Calculated properties

At the MACE-MPA-0 (machine-learned potential) level, TiVSi4 (F222) shows a volume of 13.2 Å³ per atom. According to DFT (PBEsol), ordered Hg0.5Zn0.5Se(11-20) (P3m1) (thickness t = 6.2 Å) has an EA of 4.22 eV. According to DFT (PBEsol), Li3AgAuF5 (Imm2) has an Au–neighbour distance averaged over the 6 closest atoms of 2.611 Å. According to PET-OMAD-S+D3(BJ) (machine-learned potential), InAlGaSbAs2 (C2) has a GH of 25.94 GPa, a Young's modulus (Voigt–Reuss–Hill average) of 68.04 GPa, a highest Gamma-point phonon wavenumber of the calculated cell of 340.8 cm-1, a ΔH_mix relative to InAl2SbAs2 (Imm2) and InGa2SbAs2 (Imm2) of 2.093 meV atom⁻¹, a Hill-averaged Poisson ratio of 0.311 and a hardness (Vickers, empirical estimate) of 3.918 GPa. At the PET-OMat-S (machine-learned potential) level, SrCuZnGe2(100) (I-4m2) (thickness t = 8.5 Å) shows an E_surf of 0.80 J/m2. According to DFT (PBE), Fe3CoNi2 (Pmmm) has a mean density of states in a window of roughly ±0.4 eV centred on EF of 0.958 states/eV per atom, a spin polarization near EF of -46.13 % and a maximum local spin moment of 2.661 Bohr magnetons. At the r2SCAN meta-GGA level, NiIn4(110) (Ccce) (thickness t = 10.9 Å) shows an E_vac − EF of 4.00 eV. According to HSE06@PBE, a sheet of tin(II) oxide (Pmn21) (3-layer) has a calculated VBM–CBM gap of 2.46 eV. In the lab, SnO (P4/nmm) shows an optical gap of 4.2 eV (nanostructure, 1 layer, electron energy-loss onset). At the DFT (PBE) level, the (001) face of oldhamite (calcium monosulfide) (thickness t = 14.1 Å) shows a calculated Eg (direct) of 2.382 eV. In the lab, bulk CaS (NaCl structure, Fm-3m) shows a smallest direct gap of 5.34 eV (2 K, at X). At the rSCAN level, spinel FeCo2O4 (remark: doubtful: it includes the strain energy of another functional's geometry) shows a ΔHf of -1.16 eV per atom. According to PBE0@PBE, Cd2ZnSeTe2(010) (Imm2) (thickness t = 8.7 Å) has a calculated Eg (direct) of 2.695 eV. At the r2SCAN+D3(BJ) level, stannic sulfide(110) (I-42d) (thickness t = 12.2 Å) shows an ionization potential of 6.76 eV. Experimentally, SnS2 (P-3m1) has an ionisation energy of 6.44 eV (single crystal, 300 K, slight surface contamination, possible band bending, XPS). At the DFT (PBEsol) level, Zn substituting for Ga (site 2 of 2) in ScInGa2O6 (R3) (25% Zn) shows a total magnetization of the cell of 1 Bohr magnetons and a maximum local spin moment of 0.113 Bohr magnetons. According to DFT (PBEsol), the (001) surface of HfVO4 (P21/c) (15.3 Å film) has a mean density of states in a window of roughly ±0.2 eV centred on EF of 0.401 states/eV per atom, a spin polarization near EF of 99.76 % and a maximum local spin moment of 1.036 Bohr magnetons. At the RPBE level, Ta6HgSn (Pm-3) (remark: doubtful) shows a mean density of states in a window of roughly ±0.4 eV centred on EF of 1.187 states/eV per atom. According to rev-vdW-DF2, ScAgGe (P-62m) (remark: doubtful: it includes the strain energy of another functional's geometry) has a ΔHf of -0.55 eV per atom.